Computed values

Formula, Symmetry, System, Theory, Remark, Result, experiment
Cd4SeTe3, P1, "42% unlike-species pairs, Cm ordering", DFT (PBEsol), -, volume 33 Å³/atom, -
ZrCrN2, P-6m2, at the lattice parameters of ZrWN2, DFT (PBE), -, density of states within about 0.2 eV of the Fermi level 0.458 states/eV per atom; mean Fermi velocity 4.089 10⁵ m/s; spin polarisation near the Fermi level 26.07 %; largest spin moment on one atom 2.874 μB, -
HfZrVS6, P3m1, -, BLYP, -, density of states within about 0.2 eV of the Fermi level 0.634 states/eV per atom; spin polarisation near the Fermi level 46.76 %; largest spin moment on one atom 1.716 μB, -
LiBiBr4, C2/m, -, DFT (PBE), -, electron effective mass 0.56 m_e, -
Mo2Pt4NiSi5, Pm, -2% uniaxial deformation along [001], DFT (r2SCAN), -, lattice constant a 5.495 Å; lattice constant b 3.464 Å; lattice constant c 9.189 Å; density 11.12 g/cm³; mean distance to the nearest neighbour 2.424 Å; shortest distance from Mo to its first shell of neighbours 2.475 Å, -
WMoO6, -, 2D form, DFT (r2SCAN), doubtful, ionization potential 8.2 eV, -
Li2BaGa2, I4/mmm, -, SCAN, doubtful: it includes the strain energy of another functional's geometry, formation energy -0.3 eV/atom, -
P-copper tungsten sulfide, -, under biaxial strain of -1.5% in the (001) plane, PET-OMAD-S+D3(BJ) (machine-learned potential), -, volume 19 Å³/atom, -
Ga3NPAs, P3m1, under biaxial strain of +2.4% in the (11-20) plane, DFT (PBEsol), -, "density of states within about 0.2 eV of the Fermi level 0.089 states/eV per atom; energy relative to the unstrained cell 10.55 meV/atom; mean in-plane stress, positive in tension 3.739 GPa", -
NbAl, P4/mmm, -, PET-OMat-S (machine-learned potential), -, volume 17 Å³/atom, -
nickel (Ni), Fm-3m, treated as non-magnetic, DFT (PBEsol), -, lattice constant a 3.454 Å; density 9.460 g/cm³; mean distance to the nearest neighbour 2.442 Å, "Ni (face-centered cubic, Fm-3m): a = 3.524 Å (300 K); Ni (fcc, Fm-3m): density = 8880 kg/m³"
ScYN2, C2/m, -, DFT (PBEsol), doubtful: the gap is so narrow that the bands may be crossed or inverted, calculated smallest direct gap 0.329 eV, -
rock-salt tin antimonide, -, -, DFT (LDA), -, density of states within about 0.2 eV of the Fermi level 0.440 states/eV per atom; mean Fermi velocity 13.74 10⁵ m/s, -
ScPd2In, Fm-3m, on the lattice of ScAg2In, PET-OMat-S (machine-learned potential), -, shear modulus (Hill average) 22.44 GPa; Young's modulus (Hill average) 61.12 GPa; elastic constant C11 89.11 GPa; elastic constant C12 66.12 GPa; elastic constant C44 35.04 GPa; Poisson's ratio (Hill average) 0.362, -
Ru4C, Pm-3m, -, DFT (PBE), -, density 10.82 g/cm³; mean distance to the nearest neighbour 2.164 Å; lattice constant a 3.997 Å; mean distance from the Ru site to its first shell of neighbours 2.550 Å, -
lutetium niobate (LuNbO4), P21, -, DFT (PBEsol), doubtful, hole mass (harmonic mean over directions) 2.666 m_e, -
TiSiC2, R3m, under biaxial strain of -1.5% in the (0001) plane, PET-OMat-S+D3(BJ) (machine-learned potential), -, volume 11 Å³/atom, -
CsPbI2Br, Pmmm, "input space group Pmmm, No. 47", DFT (PBEsol), -, calculated band gap 2.1 eV, -
BaCaCu2O4, Amm2, -, MACE-MPA-0 (machine-learned potential), -, lowest optical phonon at the zone centre (negative if imaginary) -136.7 cm⁻¹, -
CuFeV4O12, P-1, -, CHGNet 0.3.0 (machine-learned potential), -, bulk modulus 30 GPa, -
Pb4SeSTe2, P4/mmm, -, WC, -, formation energy -0.5 eV/atom, -
half-Heusler TiCoAs, F-43m, external pressure of 5 GPa, DFT (PBE), -, volume 14 Å³/atom, -
ZnSn2O3, -, sheet, DFT (r2SCAN), -, ionization potential 5.3 eV, -
WSSe, -, "2D form, in-plane uniaxial ε = +3%, ⊥ shortest lattice translation", DFT (PBEsol), -, ionization potential 5.4 eV, -